Fe2LaSi (R-3m) by rSCAN → net spin moment 0.9 μB/atom
Sr2OPo (P4/nmm) by DFT-r2SCAN → a-axis lattice constant 4.839 Å, unit-cell edge length c 9.654 Å, crystal density 5.881 g/cm3, average distance from each atom to its closest neighbor 2.674 Å, min. Po–1NN distance 3.425 Å, first-shell Po bond distance (max.) 4.071 Å
V3ScO6 (R3) by DFT-PBEsol (remark: without LO-TO splitting) → maximum zone-center phonon frequency (no LO-TO splitting) 568 1/cm
AlVO4 (Cmcm) by DFT-r2SCAN → crystal density 3.652 g/cm3, average distance from each atom to its closest neighbor 1.735 Å, a-axis lattice constant 5.497 Å, b-axis lattice constant 8.066 Å, unit-cell edge length c 5.822 Å, average distance from the Al site to its 6 nearest neighbors 1.916 Å
fergusonite NbLaO4 (C2/c), +1.6% uniaxial strain along [001], other dimensions held by DFT-r2SCAN → calculated energy band gap 4.3 eV; vs experimental value: NbLaO4 (C2/c): optical gap = 4.35 eV (from a fit that allows for excitons, at an unstated temperature, by diffuse reflectance, on a powder)
Pb3GeSe8 (P2/m) by rVV10 → average distance between Pb and its 6 nearest neighbours 2.999 Å
CdAu3Y4 (P4/mmm) by PET-MAD-S 1.6 (machine-learned potential) → GH 28.50 GPa, modulus of elasticity (Hill average) 76.14 GPa, C11 114.3 GPa, C12 58.46 GPa, C13 60.60 GPa, C33 106.9 GPa
HfVWSi6 (Fmm2) by DFT-r2SCAN → formation energy -0.3 eV/atom